Task: estimate the r²SCAN result for Sn2Yb2O7 pyrochlore.
Answer: formation energy -2.64 eV/atom
In the lab, it shows a formation enthalpy of -3008 kJ/mol (drop solution calorimetry with the oxides' enthalpies).